Simulation summary

Within DFT (PBE), FeSb (space group P63/mmc) (no spin) is found to have a D(E) averaged from about 0.4 eV below to about 0.4 eV above E_F of 1.359 states/eV per atom and an energy relative to the ferromagnetically initialized state of 142.3 meV per Fe atom.
beta1-NiZn was studied in DFT (PBEsol), where its mean atomic volume equals 11.5 A^3/atom. As measured, NiZn (P4/mmm) has a volume of 12.19 Å³/atom (diffraction).